Calculated properties

Formula, Symmetry, Case, Functional, Remark, Result, observed
ordered InSb0.6As0.4, "I-4m2, No. 119", -, PET-OMat-S (machine-learned potential), -, lowest optical-branch frequency at the BZ center (negative for an imaginary mode) 32.90 cm-1, -
MgLa2TiO6, P21/c, +1.5% biaxial strain in the (001) plane, DFT (PBE), -, E(ε) − E(0) 4.149 meV per atom; ⟨σ_∥⟩ (tension positive) 3.725 GPa, -
Hf3As2S3, "P-62m, No. 189", -, DFT (PBE), -, electronic density of states near the Fermi level (within about 0.2 eV) 0.157 states/eV per atom, -
HgF, "I4/mmm, No. 139", -, HSE06@PBE, -, calculated minimum direct band gap 3.414 eV, -
YAlGa2N4, R3m, -, PET-MAD-S 1.6 (machine-learned potential), -, elastic stiffness constant C44 106.1 GPa; Hill-averaged Poisson ratio 0.287; longitudinal acoustic velocity (polycrystalline average) 7.709 km/s; transverse acoustic velocity v_T in polycrystalline form 4.210 km/s; θ_D^el 641.2 K, -
SnTaS4, -, "2D form, biaxially strained in plane by +1%", PET-MAD-S 1.6 (machine-learned potential), -, "E(ε) − E(0) 1.782 meV per atom; average in-plane stress σ_2D (+ tensile, − compressive) 0.736 N/m", -
ordered TiTe0.25Se0.75, "P-6m2, No. 187", -, SevenNet-0 (machine-learned potential), -, elastic stiffness constant C44 72.44 GPa; Hill-averaged Poisson ratio 0.279; longitudinal acoustic velocity (polycrystalline average) 4.791 km/s; transverse acoustic velocity v_T in polycrystalline form 2.651 km/s; θ_D^el 334.5 K, -
ordered Cd0.5Zn0.5Cl2, -, "2D form, lattice parameters set to MgZnCl4 values", HSE06 hybrid DFT, -, E_vac − E_CBM 2.78 eV, -
Ni3PdGeSi3, "Pm, No. 6", at a pressure of 16 GPa, DFT (PBE), -, electronic density of states near the Fermi level (within about 0.2 eV) 0.295 states/eV per atom, -
InAsAlN3, "P21, No. 4", -, PET-OMat-S+D3(BJ) (machine-learned potential), without LO-TO splitting, maximum zone-center phonon frequency (no LO-TO splitting) 789 cm-1, -
LiMnAsO4, I-4, -0.8% uniaxial strain along [001], PET-OMat-S (machine-learned potential), -, E(ε) − E(0) 0.055 meV per atom; applied uniaxial stress (σ > 0 for tension) -0.146 GPa, -
Ga3PSb2, "Imm2, No. 44", -, MACE-MPA-0 (machine-learned potential), -, mean atomic volume 26.3 Å³/atom, -
Bi2In2SeTe5, -, sheet, GLLB-SC, -, calculated bandgap energy 1.10 eV, -
GeTiO4, "Cmmm, No. 65", -, DFT-LDA, -, mean atomic volume 9.7 Å³/atom, -
SnHf2SiO8, "I-4m2, No. 119", -, PET-OMat-S (machine-learned potential), -, mean atomic volume 12.2 Å³/atom, -
BeCaS4, "P21/c, No. 14", -, HSE06@PBE, -, calculated minimum direct band gap 3.163 eV, -
Nb3Co3SnGeSi2, Pm, -, PET-OMat-S (machine-learned potential), -, Hill shear modulus 53.67 GPa; VRH-averaged elastic modulus E 144.2 GPa; Hill-averaged Poisson ratio 0.344; longitudinal acoustic velocity (polycrystalline average) 5.514 km/s; transverse acoustic velocity v_T in polycrystalline form 2.692 km/s; θ_D^el 359.1 K, -
Al3As2Sb, "I-4m2, No. 119", -1.5% uniaxial strain parallel to [001], HSE06@PBE, -, calculated minimum direct band gap 1.903 eV, -
ordered LuSi0.5Ge0.5, "Pmn21, No. 31", -, SevenNet-l3i5 (machine-learned potential), -, Hill shear modulus 41.89 GPa; VRH-averaged elastic modulus E 109.5 GPa, -
LaScAl2O6, R32, -, DFT (PBEsol), -, calculated bandgap energy 3.76 eV, -
WSe2, R3m, on the lattice of WS2, rev-vdW-DF2, -, compression modulus 116 GPa, unstrained WSe2 (P63/mmc): bulk modulus 72 GPa
GaAl3Sb2As2, "Cmm2, No. 35", "+3.6% equibiaxial strain in (001), other strain components zero", DFT-LDA, doubtful: the gap is so narrow that the bands may be inverted, electron effective mass 0.11 m_e, -
CsMgF3, Pm-3m, "+2.4% biaxial strain in the (001) plane, other dimensions held", DFT (PBE), -, calculated bandgap energy 6.72 eV, -
Al2GaN3, "P3m1, No. 156", +1.5% (10-10) biaxial strain, DFT (PBEsol), -, calculated minimum direct band gap 2.683 eV, "Al2GaN3 (alloy, P63mc): band gap 4.87 eV (film, optical transmittance and reflectance)"
HfSn3F10, "Pmmm, No. 47", -, DFT-LDA, -, calculated bandgap energy 2.12 eV, -
VNbTi2O8, "Pmmm, No. 47", -, DFT (PBEsol), -, lattice constant a 2.945 Å; b lattice parameter 6.533 Å; unit-cell parameter c 6.599 Å; ρ_calc 4.807 g/cm3; avg. NN distance r_NN 1.961 Å, -
NaLiTe, P4/nmm, -, r2SCAN meta-GGA, -, electron effective mass 0.46 m_e, -
YTe, "P-6m2, No. 187", -, SCAN, doubtful: it includes the strain energy of another functional's geometry, ΔE_f -1.44 eV per atom, -
ordered In0.5Ga1.5O3, "Cm, No. 8", -1% (010) biaxial strain, PET-OMat-S (machine-learned potential), -, E(ε) − E(0) 2.139 meV per atom; ⟨σ_∥⟩ (tension positive) -2.874 GPa, -
ordered Al0.5In0.5, "P4/mmm, No. 123", +4.5% uniaxial strain parallel to [001], DFT (PBE), doubtful, average Fermi velocity 13.58 10⁵ m/s; E(ε) − E(0) 6.841 meV per atom, -
2H-GaAs, -, shear strain of +6.75% between the [11-20] and [1-100] directions, DFT (PBEsol), -, E(ε) − E(0) 13.68 meV per atom; shear stress σ_s 2.808 GPa, -
Si3Ge2Sn, "P3m1, No. 156", -0.5% (0001) biaxial strain, DFT (PBEsol), without LO-TO splitting, maximum zone-center phonon frequency (no LO-TO splitting) 465 cm-1, -